Simulation summary

crystal	space group	method	remark	top zone-centre optical mode [cm^-1]	observed
Ag2HgSbTe4	I-42m	PET-OMAD-S (machine-learned potential)	without LO-TO splitting	154	-
galena (PbS)	Fm-3m	DFT-PBEsol	without LO-TO splitting	62	highest zone-centre phonon = 65.04 cm⁻¹ (300 K, zone-centre TO phonon)
GaPd2Cu	Fm-3m	DFT-PBEsol	without LO-TO splitting	208	-
Pt2CuAl	P4/mmm	DFT-r2SCAN	without LO-TO splitting	254	-
Co2MnAl	P4/mmm	GAM	doubtful; without LO-TO splitting	366	-
Heusler NbNi2Ga	Fm-3m	DFT-HSE06	without LO-TO splitting	205	-
Ti3Ir2Pt	P4/mmm	DFT-HSE06	without LO-TO splitting	313	-
PtSb2	Fm-3m	MACE-MPA-0 (machine-learned potential)	without LO-TO splitting	118	PtSb2 (Pa-3): highest zone-centre phonon = 202 cm⁻¹ (single crystal, 295 K, far-infrared reflectivity)